- ZnCaAs (C2/m, No. 12): HSE06 hybrid DFT volume per atom 23.1 A^3/atom
- Pd4PtMg (Cmmm, No. 65): MACE-MPA-0 (machine-learned potential) volume per atom 15.6 A^3/atom
- In2Al2Cu2Fe (F222, No. 22): DFT (PBEsol) volume per atom 15.7 A^3/atom
- Sn5Zn2MgO8 (Pmm2, No. 25): rVV10 volume per atom 17.4 A^3/atom
- AlN (P42/mnm, No. 136): r2SCAN+D3(BJ) volume per atom 10.7 A^3/atom; vs expt.: AlN (P63mc): volume 10.43 Å³/atom (diffraction)
- In4PAsSb2 (Amm2, No. 38): DFT (PBEsol) volume per atom 30.6 A^3/atom
- Cu2Ni2Co (P-3m1, No. 164): DFT (PBEsol) volume per atom 10.7 A^3/atom
- BiSb5Se9 (P31m, No. 157): PET-MAD-S 1.6+D3(BJ) (machine-learned potential) volume per atom 27.7 A^3/atom
- Ti2Ru6B (Fm-3m): DFT (PBEsol) volume per atom 13.2 A^3/atom
- 1T-CrS2: r2SCAN+D3(BJ) volume per atom 16.1 A^3/atom
- NiIr2Ti3Si3 (P-62m, No. 189): r2SCAN+rVV10 volume per atom 13.7 A^3/atom
- PbZnO2 (P4mm): rev-vdW-DF2 volume per atom 17.7 A^3/atom
- Au4Pd3Y (Immm, No. 71): r2SCAN meta-GGA volume per atom 17.4 A^3/atom
- Mo2CrCN2 (P-6m2, No. 187): PET-OMat-S (machine-learned potential) volume per atom 9.7 A^3/atom
- AlGaNa2O4 (I-4, No. 82): HSE06 hybrid DFT volume per atom 12.6 A^3/atom
- Ag4SiGeTe6 (Cm): DFT (PBEsol) volume per atom 29.8 A^3/atom
- Al4PtNi7 (Pm, No. 6): DFT (PBEsol) volume per atom 11.7 A^3/atom
- SrO3 (Aea2): r2SCAN meta-GGA volume per atom 14.3 A^3/atom
- SrCaGe4O10 (P1): DFT-LDA volume per atom 11.4 A^3/atom
- AuVNb (Cmmm, No. 65): TM volume per atom 16.0 A^3/atom
- GaAlHg2Co2Rh2 (P-4m2, No. 115): DFT (PBEsol) volume per atom 14.3 A^3/atom
- PbOsVLi (F-43m, No. 216): SOGGA volume per atom 15.1 A^3/atom
- La2Y3PdPt (P-1): DFT (PBEsol) volume per atom 27.0 A^3/atom
- Ba2NH (P-3m1, No. 164): MS1 volume per atom 23.1 A^3/atom; vs expt.: Ba2NH (R-3m): volume 23.97 Å³/atom (293 K, diffraction)
- CoSe (R-3m): r2SCAN+rVV10 volume per atom 18.1 A^3/atom; vs expt.: CoSe (P63/mmc): volume 15.12 Å³/atom (diffraction)
- In6NiMgSr2 (P-3m1, No. 164): SevenNet-0 (machine-learned potential) volume per atom 26.4 A^3/atom
- Y4CuZn2Ga (R-3m): DFT (PBEsol) volume per atom 21.4 A^3/atom
- Y2SrO4 (Fd-3m, No. 227): MACE-MPA-0 (machine-learned potential) volume per atom 17.1 A^3/atom; vs expt.: Y2SrO4 (Pnma): volume 14.58 Å³/atom (diffraction)
- Pb6Ca4As6O24BrCl (P-3, No. 147): MACE-MPA-0 (machine-learned potential) volume per atom 16.2 A^3/atom
- ZnTiZr4 (Cmmm, No. 65): r2SCAN+SOC volume per atom 20.6 A^3/atom
- CrTi3N4 (R-3m, No. 166): r2SCAN meta-GGA volume per atom 9.3 A^3/atom
- CuPt3Ba2 (R-3m, No. 166): SevenNet-0 (machine-learned potential) volume per atom 21.6 A^3/atom